Within HSEsol, Al3InO6 in C2/m is found to have a computed band gap of 2.9 eV. The (010) surface plane of orthorhombic Co₆GaAl₅ in No. 65 (film 18.0 angstroms in thickness) was studied in r²SCAN, where its computed band gap equals 0.0 eV. hexagonal Ti₆BP₂ in No. 189 was studied in HSE06, where its computed band gap equals 0.0 eV. Within HISS, tetragonal Gd₂AgZn in No. 123 is found to have a computed band gap of 0.0 eV. orthorhombic ZrIrGa₂ in No. 63 was studied in BLYP, where its computed band gap equals 0.0 eV. Within HSE06, the (101) surface plane of tetragonal Ba₂Sr₄Bi₃O₂ in No. 139 (film 14.9 angstroms in thickness) is found to have a computed band gap of 0.0 eV. Within HISS, monoclinic FeCu₃Sb₄Te₄ in No. 6 (remark: not the ground state; doubtful) is found to have a computed band gap of 0.5 eV. Within HSE06, ZrPtIn in F-43m is found to have a computed band gap of 0.0 eV. Within HSE06, tetragonal ZrV₂Ga₄ in No. 139 is found to have a computed band gap of 0.0 eV. The (112̄0) surface plane of rhombohedral ordered YTe₀.₅S₀.₅ in No. 160 (film 7.9 angstroms in thickness) was studied in PBEsol, where its computed band gap equals 0.0 eV. monoclinic SrGeV₂O₈ in No. 12 was studied in HSE06, where its computed band gap equals 4.7 eV. Within HSE06, Ba4TeSeH4 in Cmmm is found to have a computed band gap of 2.7 eV. The (010) surface plane of orthorhombic B₅PAs₂Sb₂ in No. 44 (film 5.2 angstroms in thickness) was studied in HSE06, where its computed band gap equals 0.0 eV. The (110) surface plane of cubic AuSb in No. 225 (film 6.0 angstroms in thickness) was studied in BEEF-vdW, where its computed band gap equals 0.0 eV. The (112̄0) surface plane of hexagonal IrCo₂Ni in No. 187 (film 5.2 angstroms in thickness) was studied in HSE06, where its computed band gap equals 0.0 eV. Within HSE06, the (010) surface of Pb3Sn2S5 in C2/m (8.2 Å film) is found to have a computed band gap of 1.6 eV. orthorhombic Ga₃Al₂P₃Sb₂ in No. 44 was studied in r2SCAN+SOC, where its computed band gap equals 0.7 eV. In experiments on bulk V3PN (filled Re3B type, Cmcm), the band gap is 0 eV (a metal, no gap). Within HISS, the (110) surface plane of anti-post-perovskite V₃PN (film 5.9 angstroms in thickness) is found to have a computed band gap of 0.0 eV. Within vdW-DF3-opt1, the (100) surface plane of orthorhombic NbNiGe in No. 62 (film 9.4 angstroms in thickness) is found to have a computed band gap of 0.0 eV. Within r2SCAN+rVV10, the (112̄0) surface plane of hexagonal HfCu₂ in No. 191 (film 12.7 angstroms in thickness) is found to have a computed band gap of 0.0 eV. Within HSE06, the (001) surface plane of orthorhombic Ti₅VRh₆ in No. 71 (film 18.1 angstroms in thickness) is found to have a computed band gap of 0.0 eV. Within HSE06, the (111) surface plane of cubic Rh₃Sn in No. 221 (film 6.8 angstroms in thickness) is found to have a computed band gap of 0.0 eV. The (110) surface of Y4CoPd in C2/c (12.7 Å film) was studied in HSE06, where its computed band gap equals 0.0 eV. The (010) surface of Sr2Zn3O5 in Immm (4.2 Å film) was studied in HSE12s, where its computed band gap equals 3.4 eV. monoclinic PdAgF₄ in No. 12 was studied in HSE06, where its computed band gap equals 0.0 eV. As measured, bulk AgCl (Fm-3m) has a band gap of 3.25 eV. Within HSE06, the (11-20) surface of AgCl in R3m (8.4 Å film) is found to have a computed band gap of 3.1 eV. The (100) surface plane of monoclinic Zr₃Cr₂N₅ in No. 12 (film 8.8 angstroms in thickness) was studied in HSE12s, where its computed band gap equals 0.0 eV. Within WC, a (10-10) film of FeB2 (about 10 Å thick, with Ru for the outermost Fe) is found to have a computed band gap of 0.0 eV. Within HSE06, a (010) film of NiCu2Al2 (about 7 Å thick ({001} on the underlying tetragonal axes), with Ga for the outermost Al) is found to have a computed band gap of 0.0 eV. tetragonal Ba₃SrCa₂Tc₂O₁₂ in No. 81 was studied in HSE06 (remark: doubtful: the run may have ended in a false, metastable or unconverged electronic or spin state), where its computed band gap equals 0.0 eV. hexagonal ThPtAl in No. 189 was studied in r2SCAN+SOC, where its computed band gap equals 0.0 eV. Within HSE06, LaZnSi in Cmcm is found to have a computed band gap of 0.0 eV.